{"compound": "orthorhombic CuSiO₃", "space_group": "Pmma", "system": "aluminum replacing silicon (AlSi), 25% Al", "method": "hybrid DFT (HSE06)", "remark": "not the ground state; doubtful", "theoretical largest eigenvalue gap in the neighborhood of the Fermi level [eV]": 2.403, "experiment": "undoped CuSiO3 (dehydrated dioptase, R-3): band gap = 3.52 eV (powder, 300 K, UV-VIS reflectance)"}